We ran PET-OMat-S (machine-learned potential) on O3-ScNaO2 (+1% biaxial strain in the (0001) plane) and found that its atomic volume is 12.2 Å³/atom. Experiment gives unstrained ScNaO2 (R-3m) a volume of 11.77 Å³/atom (diffraction).

When Al3NP2 [P3m1] (-1.6% biaxial strain in the (11-20) plane) is calculated with HSE06, the calculated band gap E_g is 0.95 eV.